Calculated properties

Q: What does DFT-r2SCAN give for AsFe2MnO6 (R3)?
A: The largest on-site spin moment is 4.490 Bohr magnetons.

Measurements on unstrained BiClO (P4/nmm) find a band gap of 3.22 eV.
Task: estimate the PBE+D3(BJ) result for tetragonal BiClO (P4/nmm) (-2% uniaxial deformation along [001]).
Answer: computed electronic band gap 2.7 eV

Q: What does DFT-PBEsol give for Sn2GePb5 (Pmm2)?
A: The volume per atom is 37 Å³ per atom.

Q: What does rev-vdW-DF2 give for BSb (P-6m2)?
A: The elastic stiffness coefficient c44 is 5.75 GPa.

Q: What does DFT-PBEsol give for HTT CuLa2O4 (+3.6% (110) biaxial strain, out-of-plane dimension fixed)?
A: The mean density of states in a window of roughly ±0.2 eV centred on EF is 0.153 states/eV per atom, the total energy per atom referenced to zero strain is 34.19 meV per atom and the average of the two in-plane principal stresses (tension taken as positive) is 10.90 GPa.

Q: What does DFT (LDA) give for In2STe (Fmmm)?
A: The formation energy from the elements is -0.3 eV per atom.

Q: What does DFT-r2SCAN give for AlGaO3 (R32)?
A: The electron effective mass is 0.34 m₀.

Task: estimate the DFT-PBEsol result for Cl6LaY (P-6) (+3% (0001) biaxial strain, out-of-plane dimension fixed) (remark: doubtful).
Answer: orientationally averaged effective hole mass (harmonic average) 1.773 m₀

Q: What does SevenNet-l3i5+D3(BJ) (machine-learned potential) give for F2H2InLi (R3m)?
A: The formation energy from the elements is -1.2 eV per atom.

Task: estimate the MS2 result for BiSbO3 (R-3).
Answer: computed Eg (direct) 2.640 eV

Task: estimate the DFT-PBE result for NaNbOH3 (P-1).
Answer: volume per atom 12 Å³ per atom

Task: estimate the HSE06@PBE result for Cd2S2SeZn (Imm2) (-2.4% uniaxial deformation along [010]).
Answer: computed Eg (direct) 2.061 eV

In the lab, OSr (Fm-3m) shows a volume of 17.01 Å³/atom (diffraction).
Q: What does revPBE+D3(BJ) give for rocksalt OSr (Fm-3m)?
A: The volume per atom is 17 Å³ per atom.

Q: What does r2SCAN+rVV10 give for CdHgSeTe (Pmm2) (-3% (001) biaxial strain, out-of-plane dimension fixed)?
A: The computed electronic band gap is 0.1 eV.

Q: What does MACE-MPA-0 (machine-learned potential) give for C2Fe3 (Pnma) (remark: without LO-TO splitting)?
A: The highest optical phonon frequency at Γ is 490 cm⁻¹.

Task: estimate the HSE06@PBE result for NaAuC2N2 (R-3).
Answer: computed electronic band gap 2.1 eV

Q: What does MACE-MPA-0 (machine-learned potential) give for AsPTa2 (Imm2) (+1.5% uniaxial deformation along [010])?
A: The volume per atom is 17 Å³ per atom.

Q: What does rSCAN give for Fe5Ni2Pd2Pt (P4mm) (lattice fixed to that of Fe5Co2PtNi2)?
A: The net spin moment is 1.8 Bohr magnetons per atom.

Task: estimate the PET-MAD-S 1.6 (machine-learned potential) result for AuCuSn2 (P-3m1) (-3% uniaxial deformation along [1-100]).
Answer: total energy per atom referenced to zero strain 3.642 meV per atom and uniaxial normal stress (compression negative) -1.831 GPa

Q: What does DFT-PBEsol give for Ba3O6Sc2 (I4/mmm)?
A: The lowest zone-centre optic mode frequency (negative when imaginary) is 67.57 cm⁻¹.

Q: What does PET-OMAD-S+D3(BJ) (machine-learned potential) give for chalcopyrite MgN2Si (+3% uniaxial deformation along [110])?
A: The lowest zone-centre optic mode frequency (negative when imaginary) is 269.6 cm⁻¹.

In the lab, NiTi (austenite, Pm-3m) shows a band gap of 0 eV (metallic, no gap).
Q: What does DFT-r2SCAN give for NiTi (P4/mmm)?
A: The computed electronic band gap is 0.0 eV.

Q: What does DFT-PBEsol give for Au2Na (Fd-3m) (on the lattice of Au2Pb)?
A: The mean density of states in a window of roughly ±0.2 eV centred on EF is 0.248 states/eV per atom.

Q: What does DFT-PBEsol give for KYCoO3 (Imm2)?
A: The calculated density is 5.136 g/cm^3, the average nearest-neighbor distance ⟨dNN⟩ is 2.022 Å, the unit-cell edge length a is 3.440 Å, the unit cell dimension b is 3.727 Å, the c lattice constant is 11.85 Å and the mean distance d_avg of the 4 nearest atoms from the Co site is 1.884 Å.

Task: estimate the DFT-PBE result for CrO6W (Cmm2) ([010], [001] shear strain component = +5.4%).
Answer: average nearest-neighbor distance ⟨dNN⟩ 1.715 Å, shortest center-to-vertex distance in the W coordination polyhedron 1.773 Å and maximum first-shell bond length around tungsten 2.165 Å

Measurements on CaCrO4 (I41/amd) find a volume of 13.89 Å³/atom (diffraction).
Task: estimate the revPBE result for zircon-type CaCrO4.
Answer: volume per atom 15 Å³ per atom

Task: estimate the DFT-r2SCAN result for CdP2 (I4_122).
Answer: electron effective mass 0.31 m₀

Task: estimate the WC result for O6SnTi2 (C2).
Answer: volume per atom 17 Å³ per atom

Task: estimate the DFT-r2SCAN result for HfReTaZn (F-43m) (remark: doubtful).
Answer: mean density of states in a window of roughly ±0.2 eV centred on EF 0.212 states/eV per atom

As measured, CFeO3 (R-3c) has an ordered moment of 5 μB (calcite type, for Fe, neutron diffraction).
Q: What does DFT (LDA) give for siderite (CFeO3)?
A: The mean density of states in a window of roughly ±0.2 eV centred on EF is 1.020 states/eV per atom, the spin polarization near the Fermi level is -100 % and the largest on-site spin moment is 3.555 Bohr magnetons.

Q: What does DFT-PBEsol give for Sc2InAlN4 (C2/m) (+2.4% uniaxial strain along [100], other dimensions held)?
A: The lowest zone-centre optic mode frequency (negative when imaginary) is 140.1 cm⁻¹.

Q: What does HSEsol give for a sheet of V2S3Se (remark: doubtful: the run may have ended in a false, metastable or unconverged electronic or spin state)?
A: The largest on-site spin moment is 1.196 Bohr magnetons.